Computed values

* Cu2WS5 (#12): PBEsol+DMFT calculated electronic band gap 0.00 eV
* double perovskite Ba2NiMoO6: DFT (PBEsol) strong-absorption onset (α = 10 μm⁻¹) 2.004 eV, spectral reflectance at 589 nm 33.06 %, index of refraction n for 589 nm light 3.429, imaginary part of the refractive index at 589 nm 0.934, index of refraction n for 193 nm light 2.033, imaginary part of the refractive index at 193 nm 0.544
* SrYMg4Ir2 (#38): MACE-MPA-0 (machine-learned potential) B_0 57 GPa
* Ti2CrN3 (I4/mmm), -2.25% biaxial strain in the (001) plane, other dimensions held: DFT (LDA) density of electronic states g(E) within roughly 0.2 eV on either side of the Fermi level 0.478 states/eV per atom, spin polarization near the Fermi level 15.20 %, max. atomic spin moment m_s 1.561 μB, energy difference ΔE with respect to the unstrained lattice 26.13 meV per atom, mean in-plane stress (negative in compression) -20.46 GPa
* Ti8CuPdZn2 (#139): DFT (PBEsol) mean atomic volume 15.5 Å3/atom
* In2BPAs2 (#44): DFT (LDA) density of electronic states g(E) within roughly 0.2 eV on either side of the Fermi level 0.073 states/eV per atom
* InS (#58), +1.5% [001] uniaxial strain, lateral dimensions fixed: GLLB-SC (remark: doubtful: a control may not isolate what it is meant to, or may not be quite as described) calculated direct band gap 2.981 eV; vs measured: unstrained InS (orthorhombic, Pnnm): smallest direct gap = 2.58 eV (single crystal, 10 K, optical absorption)
* LaLi3Al2 (P6/mmm), +1% uniaxial strain along [11-20]: DFT (r2SCAN) (remark: doubtful: the cells may differ in a second way, such as a distortion that only some of them made, so their differences needn't come from the stated change) density of electronic states g(E) within roughly 0.2 eV on either side of the Fermi level 0.632 states/eV per atom